First-principles data

Ti3SbN [Pm-3m, No. 221] was studied in r²SCAN, where its largest atomic magnetic moment equals 0.57 Bohr magnetons, its Js equals 0.46 T, its absolute spin polarisation at the Fermi level equals 7 % and its min(E_non-FM) − EFM equals 22 meV per magnetic atom. CaRuO3 [Pnma] was studied in r²SCAN, where its largest atomic magnetic moment equals 1.14 Bohr magnetons, its Js equals 0.41 T, its absolute spin polarisation at the Fermi level equals 100 % and its min(E_non-FM) − EFM equals 35 meV per magnetic atom. Pr2Fe2Si2C [C2/m, No. 12] was studied in r²SCAN (remark: 4f moments left out), where its largest atomic magnetic moment equals 1.64 Bohr magnetons, its Js equals 0.00 T, its absolute spin polarisation at the Fermi level equals 0.00 % and its min(E_non-FM) − EFM equals -77 meV per magnetic atom. Within r²SCAN, Ti4FeSb2 [I4/mcm] is found to have a largest atomic magnetic moment of 1.75 Bohr magnetons, a Js of 0.00 T, an absolute spin polarisation at the Fermi level of 0.00 % and a min(E_non-FM) − EFM of -31 meV per magnetic atom. Within r2SCAN+U, Sr16V12O39 [P1, No. 1] (remark: the magnetic order is undecided) is found to have a largest atomic magnetic moment of 1.10 Bohr magnetons, an absolute spin polarisation at the Fermi level of 12 % and a min(E_non-FM) − EFM of -7 meV per magnetic atom. Within r2SCAN+U, PbMn2O6 [P-31m, No. 162] is found to have a largest atomic magnetic moment of 2.55 Bohr magnetons, a Js of 0.00 T and a min(E_non-FM) − EFM of -1 meV per magnetic atom. Within r²SCAN, Mo2Ni3Ge [P6_3/mmc, No. 194] (remark: the magnetic order is undecided) is found to have a largest atomic magnetic moment of 0.48 Bohr magnetons, a Js of 0.00 T, an absolute spin polarisation at the Fermi level of 0.00 % and a min(E_non-FM) − EFM of -2 meV per magnetic atom. Within HSE06, Gd3RuO7 [Cmc2_1, No. 36] is found to have a largest atomic magnetic moment of 6.88 Bohr magnetons, a Js of 0.00 T and a min(E_non-FM) − EFM of -5 meV per magnetic atom. Within HSE06, Ni2SiO4 [Fd-3m] is found to have a largest atomic magnetic moment of 1.72 Bohr magnetons, a Js of 0.00 T and a min(E_non-FM) − EFM of -1 meV per magnetic atom. As measured, Ni2SiO4 (Pnma) has an ordered moment of 2.03 μB (for Ni, 2 K, neutron powder diffraction). shandite-type Ni3In2Se2 was studied in r²SCAN (remark: the magnetic order is undecided), where its largest atomic magnetic moment equals 0.08 Bohr magnetons, its Js equals 0.02 T, its absolute spin polarisation at the Fermi level equals 20 % and its min(E_non-FM) − EFM equals 0.0 meV per magnetic atom. Within r²SCAN, discandium carbide (Sc2C) [P-3m1, No. 164] is found to have a largest atomic magnetic moment of 0.10 Bohr magnetons, a Js of 0.00 T, an absolute spin polarisation at the Fermi level of 0.00 % and a min(E_non-FM) − EFM of -26 meV per magnetic atom. Cu2CoSiO5 [C2/m] was studied in r2SCAN+U, where its largest atomic magnetic moment equals 2.60 Bohr magnetons, its Js equals 0.00 T and its min(E_non-FM) − EFM equals -10 meV per magnetic atom. Within r²SCAN, Fe4Ni [Fmmm, No. 69] is found to have a largest atomic magnetic moment of 2.84 Bohr magnetons, a Js of 2.31 T, an absolute spin polarisation at the Fermi level of 66 % and a min(E_non-FM) − EFM of 36 meV per magnetic atom. Experiment gives Fe0.8Ni0.2 (alloy) a saturation moment per atom of 2.22 μB. Dy3CoO6 [Cmc2_1, No. 36] was studied in r2SCAN+U (remark: 4f moments left out), where its largest atomic magnetic moment equals 2.78 Bohr magnetons, its Js equals 0.35 T and its min(E_non-FM) − EFM equals 1 meV per magnetic atom. Within r²SCAN, Fe2Si [P-3m1] is found to have a largest atomic magnetic moment of 2.83 Bohr magnetons, a Js of 0.00 T, an absolute spin polarisation at the Fermi level of 0.00 % and a min(E_non-FM) − EFM of -27 meV per magnetic atom. Sr6Y3Cu8FeO22 [P2/m, No. 10] was studied in r2SCAN+U (remark: the magnetic order is undecided), where its largest atomic magnetic moment equals 3.39 Bohr magnetons, its Js equals 0.12 T, its absolute spin polarisation at the Fermi level equals 100 % and its min(E_non-FM) − EFM equals 0.4 meV per magnetic atom.